DFT (r2SCAN) predicts that Mg2Bi2O7 (C2/m) has a volume of 14.7 A^3/atom. rigid-ion Morse (force field) predicts that monoclinic ordered Sn0.25Si0.75O2 (C2) (ε_biax = -3.6% in the (001) plane) has a volume of 13.8 A^3/atom. revTPSS predicts that TiWN (P3m1) (+3% uniaxial strain along [0001], other dimensions held) has an electronic density of states near the Fermi level (within about 0.2 eV) of 0.455 states/eV per atom and a mean carrier speed at the Fermi energy of 5.126 10⁵ m/s. PBE+D3(BJ) predicts that monoclinic ordered Mg0.5Zn0.5Br2 (P2/m) has a B_0 of 22 GPa. DFT (PBEsol) gives monoclinic ordered PtPdGe0.5Si1.5 (Pm) (-3% uniaxial deformation along [001]) an electronic density of states near the Fermi level (within about 0.4 eV) of 0.242 states/eV per atom, an E_strained − E_unstrained of 6.996 meV/atom and a stress along the uniaxial loading direction (positive for tension) of -4.705 GPa. r2SCAN+D3(BJ) gives rhombohedral InSbSe3 (R3m) (ε_biax = +0.75% in the (0001) plane) an out-of-plane strain normal to (0001) of -0.783 %. DFT (PBEsol) gives tetragonal ordered Mg0.5Zn0.5O (P-4m2) a unit-cell parameter a of 3.252 Å, a cell parameter along the c axis of 4.482 Å, a density ρ of 4.264 g/cm³, a ⟨d_NN⟩ of 1.971 Å, a minimum first-shell distance around O of 1.967 Å and a maximum first-shell bond length around oxygen of 1.982 Å. DFT (PBEsol) predicts that orthorhombic BaO6PbTi2 (Pmm2) has a volume of 12.6 A^3/atom. SevenNet-l3i5 (machine-learned potential) predicts that GdTaO4 (P2/c) (+4.5% biaxial strain in the (100) plane) has a volume of 13.7 A^3/atom. Experiment gives unstrained GdTaO4 (P2/c) a volume of 12.61 Å³/atom (diffraction). DFT (PBEsol) predicts that BiSc3N4 (C2/m) has an effective mass of electrons of 0.53 m_e. DFT (PBE) predicts that lithium niobate-type FeO3Ti (remark: doubtful: the gap is so narrow that the bands may be crossed or inverted) has a computed E_g^dir of 0.218 eV. LAK predicts that HfZrN (Cmmm) (at 4 GPa) has an electronic DOS g(E_F) of 0.392 states/eV per atom. WC predicts that a free-standing 2D crystal of AsBiSe2Te has a computed E_g^dir of 1.208 eV. DFT (PBE) gives fluorite-type PtSn2 (Fm-3m) a volume of 23.3 A^3/atom. Experimentally, it has a volume of 22.19 Å³/atom (diffraction). DFT (PBE) gives rhombohedral ordered CdS0.6Se0.4 (R3m) a volume of 27.6 A^3/atom. DFT (LDA) predicts that tetragonal O9Pb3SnTi2 (P4/mmm) (remark: doubtful: it includes the strain energy of another functional's geometry) has a formation energy per atom of -2.29 eV per atom.